Li6CaCeO6 in P-31c by HSE => computed least direct gap 4.52 eV, computed band gap with spin-orbit coupling 4.45 eV
CsGeVI6 in C2 by r2SCAN+U+rVV10 => computed least direct gap 0.42 eV, computed band gap with spin-orbit coupling 0.30 eV
C17H14CuN5S in P-1, No. 2 by HSE => computed least direct gap 2.84 eV, computed band gap with spin-orbit coupling 2.83 eV
cubic pyrochlore AgSbO3 by HSE => computed least direct gap 2.12 eV, computed band gap with spin-orbit coupling 2.00 eV, computed least direct gap with spin-orbit coupling 2.00 eV; vs lab value: band gap 2.3 eV (powder, spectroscopic ellipsometry), optical gap 2.3 eV (at room temperature, by spectroscopic ellipsometry, on a polished pressed pellet)